- AgCN (silver cyanide) (P6mm): AFQMC cohesive energy of the solid 4.621 eV/atom
- ζ′-Au5Sn, at a pressure of 5 GPa: r2SCAN+rVV10 average volume per atom 17.5 Å3/atom [measured: Au5Sn (R32) at ambient pressure: volume 17.88 Å³/atom (diffraction)]
- ordered In0.75Ga0.25Te0.25Se0.5S0.25 (Pm): PET-MAD-S 1.6 (machine-learned potential) E_f -0.55 eV/atom
- CaNi4S8 (R-3m): HSE03 density of states within about 0.4 eV of the Fermi energy 0.634 states/eV per atom
- TaPd3 (P6_3/mmc): DFT-r2SCAN E_f -0.45 eV/atom [measured: TaPd3 (I4/mmm): formation enthalpy -144.4 kJ/mol (direct synthesis calorimetry at 1473 K)]
- Cu2HgGeTe2SSe (Cm), +2.4% uniaxial deformation along [001]: DFT-r2SCAN calculated VBM–CBM gap 0.00 eV
- ordered SnS0.4Se0.4Te0.2 (R3m), same cell size and shape as Pb5S2Se2Te: DFT-HSE06 calculated VBM–CBM gap 0.33 eV
- TiZnIn2 (P4/mmm), on the lattice of ScZnIn2: DFT-r2SCAN avg. NN distance rNN 3.052 angstrom, mean bond length between the Ti site and its 12 nearest neighbours 3.060 angstrom
- TeSe2 (C2/m): r2SCAN+D3(BJ) length of lattice vector a 8.039 angstrom, lattice parameter b 3.944 angstrom, cell parameter along the c axis 5.336 angstrom, volumetric mass density 5.609 g/cm^3, avg. NN distance rNN 2.546 angstrom, lattice angle β of the conventional cell 92.31 deg
- ZrZnGa (F-43m): vdW-DF-cx (remark: without LO-TO splitting) highest optical phonon frequency at Γ 243 1/cm
- In3GaTe2SeS (Cm): PET-OMAD-S+D3(BJ) (machine-learned potential) (remark: without LO-TO splitting) highest optical phonon frequency at Γ 291 1/cm
- V2CO (I4_1/amd): DFT-r2SCAN density of states within about 0.2 eV of the Fermi energy 0.844 states/eV per atom